crystal & symmetry & case & method & remark & B_0 [GPa] & lab value \\
\hline
trigonal Cu2InAlO4 & P-3m1, trigonal & - & DFT (PBEsol) & doubtful & 151 & - \\
MoHfCN & I-4m2 & - & SevenNet-0 (machine-learned potential) & - & 259 & - \\
NbAs & I41md & on the lattice of NbP & PET-OMAD-S (machine-learned potential) & - & 251 & NbAs (tetragonal, I41md): bulk modulus = 179.6 GPa (powder, 300 K, high-pressure XRD) \\
tetragonal AgLu2Ge2 & P4/mbm, tetragonal & - & DFT (PBEsol) & - & 91 & - \\
monoclinic RuCo2NiSi8 & C2/m, monoclinic & - & PET-OMat-S (machine-learned potential) & - & 155 & - \\
rhombohedral MgZnSi2O6 & R3, rhombohedral & - & PET-OMAD-S (machine-learned potential) & - & 197 & - \\
trigonal WRu2Co3 & P3m1, trigonal & - & MACE-MPA-0 (machine-learned potential) & - & 244 & - \\
tetragonal Na2Mn2AsSb & P4mm, tetragonal & - & PET-OMat-S (machine-learned potential) & doubtful: it relaxed to a cell whose proportions differ from the given one's by over 8% & 39 & - \\
rhombohedral ordered Mg0.2Zn0.8Se & R3m, rhombohedral & - & SevenNet-l3i5 (machine-learned potential) & - & 54 & - \\
tetragonal CuIn2PS2 & I-4m2, tetragonal & - & PET-MAD-S 1.6 (machine-learned potential) & - & 68 & - \\
trigonal CsAu3SbCl & P3m1, trigonal & - & PET-MAD-S 1.6+D3(BJ) (machine-learned potential) & doubtful: it relaxed to a cell whose proportions differ from the given one's by over 8% & 20 & - \\
cubic Ta4N & Pm-3m, cubic & - & SevenNet-0 (machine-learned potential) & - & 196 & - \\
tetragonal MoFeGa & I4mm, tetragonal & - & PET-OMat-S (machine-learned potential) & - & 182 & - \\
tetragonal Mn3Fe3Ni2 & P4mm, tetragonal & - & SevenNet-0 (machine-learned potential) & - & 265 & - \\
rhombohedral Hf3RuN4 & R-3m, rhombohedral & - & PET-OMat-S (machine-learned potential) & - & 266 & - \\
hexagonal tantalum carbide & P6_3mc, hexagonal & - & DFT (PBE) & - & 223 & TaC (Fm-3m): bulk modulus = 330 GPa (298 K, isothermal) \\
trigonal tellurium & P3_121, trigonal & - & DFT (r2SCAN) & doubtful: it relaxed to a cell whose proportions differ from the given one's by over 8% & 16 & bulk modulus = 24 GPa \\
gamma′-NbCo3 & - & - & DFT (PBEsol) & - & 262 & - \\
wurtzite AlP & P63mc & - & DFT (LDA) & - & 90 & AlP (F-43m): bulk modulus = 95 GPa \\
Cs4HfTiCl12 & R-3m & - & PET-OMat-S (machine-learned potential) & - & 8 & - \\
cubic FeNi2Te4 & Fd-3m, cubic & - & MACE-MPA-0 (machine-learned potential) & - & 55 & - \\
Fe2Co3Au3 & P4mm & - & EAM (force field) & doubtful: it relaxed to a cell whose proportions differ from the given one's by over 8% & 172 & - \\
trigonal ordered Hg0.5Zn0.5Se & P3m1, trigonal & - & Stillinger-Weber (force field) & - & 59 & - \\
B2 ruthenium aluminide & - & - & DFT (PBEsol) & - & 219 & bulk modulus = 208 GPa \\